ZrRuAl2 (space group #216) was studied in GW (G0W0 from r2SCAN), where its theoretical direct gap E_g,dir equals 0.281 eV.
Within PBEsol, Hg2SnSiAs4 (space group #82) (+2% biaxial strain in the (001) plane, other dimensions held) is found to have an E_strained − E_unstrained of 8.184 meV/atom and an average in-plane stress (tensile positive) of 2.412 GPa.
Ta3PtN (space group #47) (on the lattice of V3PtN) was studied in PBEsol, where its theoretical band-gap energy equals 0.00 eV.
When unstrained VS2 (P-3m1) is measured, the highest zone-centre phonon is 390 cm⁻¹ (powder, 5 K, far-infrared absorption in a CsI pellet). Within r2SCAN+D3(BJ), 1T-VS2 (space group #164) (+2.4% uniaxial strain along [11-20]) (remark: without LO-TO splitting) is found to have a top zone-centre optical mode of 387 cm^-1.
CsRbPdH2 (space group #160) was studied in AM05, where its theoretical band-gap energy equals 2.29 eV.
SrCoO6Br (space group #149) (+1% uniaxial strain along [0001], other dimensions held) was studied in r²SCAN, where its lowest ω_opt(Γ) (< 0 if imaginary) equals 121.9 cm^-1, its relative permittivity ε_r (electronic contribution, averaged over directions) equals 5.099 and its directionally averaged long-wavelength refractive index equals 2.258.
Ga5As4Sb (space group R3m) (at 3 GPa) was studied in r²SCAN (remark: without LO-TO splitting), where its top zone-centre optical mode equals 286 cm^-1.
As measured, Ba2BiNbO6 (double perovskite, R-3) has a band gap of 2.8 eV (film, 300 K, UV-vis-NIR absorption). Ba2BiNbO6 (space group #12) (+0.8% uniaxial strain along [001]) was studied in revM06, where its theoretical band-gap energy equals 4.92 eV.
Sc3Ni2Zn (space group P4/mmm) was studied in SevenNet-l3i5 (machine-learned potential), where its heat of formation equals -0.48 eV/atom.
Within mBEEF, Si2N2O (space group #36) (+3% biaxial strain in the (001) plane) is found to have an E_strained − E_unstrained of 25.96 meV/atom and an average in-plane stress (tensile positive) of 12.11 GPa.
BiSbSe2Te (space group #11) (at 3 GPa) was studied in r2SCAN+D3(BJ), where its cell parameter a equals 7.124 Å, its b-axis lattice constant equals 4.108 Å, its unit-cell parameter c equals 9.824 Å, its volumetric mass density equals 7.332 g cm⁻³, its average nearest-neighbor distance equals 2.813 Å and its shortest Sb–neighbor distance in the first coordination shell equals 2.671 Å.
Mg3Hg3Se5Te (space group #156) (on the lattice of Cd3Hg3Se5Te) was studied in PET-OMAD-S (machine-learned potential) (remark: without LO-TO splitting), where its top zone-centre optical mode equals 275 cm^-1.
Within mBEEF, Ba2HfTaO6 (space group #225) is found to have a heat of formation of -3.36 eV/atom.
LuInN2 (space group I41/amd) was studied in LDA, where its lowest ω_opt(Γ) (< 0 if imaginary) equals 120.3 cm^-1.
Within r²SCAN, PtPd2Cu (space group #123) is found to have a cell parameter a of 3.856 Å, a unit-cell parameter c of 3.827 Å, a volumetric mass density of 13.76 g cm⁻³ and an average nearest-neighbor distance of 2.716 Å.
In the lab, unstrained Co2Si (Pnma) shows a volume of 10.89 Å³/atom (diffraction). Within HSE06, Co2Si (space group #225) (-1% biaxial strain in the (001) plane) (remark: doubtful) is found to have a mean atomic volume of 13.1 Å3/atom.